compound	symmetry	case	functional	remark	result	expt.
(11-20)-oriented trigonal AlIn2Sb3 surface	P3m1	9.0 Å film	PBE	-	ionisation energy 4.63 eV	-
monoclinic Al3Zn2	C2/m	Hg_Zn defect, 1 in 14	PBEsol	-	average DOS within approximately ±0.4 eV of the Fermi level 0.348 states/eV per atom	-
monoclinic Ti3F6Br2Cl4	C2/m	-	PET-MAD-S 1.6+D3(BJ) (machine-learned potential)	-	atomic volume 23.2 Å^3/atom	-
monoclinic TiHf3Se8	P2/m	Br_Se defect (site 3 of 4), 1 in 16	PBE+D3(BJ)	-	a-axis lattice constant 6.336 angstrom; unit cell dimension b 3.660 angstrom; cell length c 12.14 angstrom; average distance from the dopant site to its 3 nearest neighbors 2.770 angstrom; relative change in mean atomic volume 0.476 %	-
YNbO4	P2/c	(010) surface, 10.8 Å film	r2SCAN	-	computed min. direct gap 3.752 eV	bulk YNbO4 (monoclinic fergusonite, C2/c): band gap = 4.56 eV (powder, 300 K, diffuse reflectance)
CdSnPAs	R3m	-	PBEsol	-	average DOS within approximately ±0.2 eV of the Fermi level 0.233 states/eV per atom; avg. Fermi velocity vF 3.783 10⁵ m/s	-
orthorhombic Al2In2AsSb3	Amm2	-	MACE-MPA-0 (machine-learned potential)	-	isotropic aggregate VS 2.092 km/s; Debye temperature from elastic constants 221.3 K	-
(110)-oriented cubic PbCdNa2 surface	F-43m	10.6 Å film	PBE	doubtful	average DOS within approximately ±0.2 eV of the Fermi level 0.214 states/eV per atom	-
(10-10)-oriented trigonal ZrHf2C3 surface	P-3m1	5.7 Å film	r2SCAN+SOC	doubtful: it includes the strain energy of another functional's geometry	E_surf 4.14 J/m^2	-
A15 OsMo3	-	Fe_Os defect, 1 in 8	PBEsol	-	a-axis lattice constant 4.932 angstrom; average distance from the dopant site to its 12 nearest neighbors 2.729 angstrom; relative change in mean atomic volume -0.641 %	-
tetragonal stannous oxide	-	nanosheet, 3 layers	RPBE	-	EA 3.57 eV	SnO (P4/nmm): electron affinity = 3.8 eV (printed film about 4 nm thick, UPS)
α-titanium	P6_3/mmc	In_Ti defect, 1 in 36	PBEsol	-	ΔE_sub -0.45 eV	-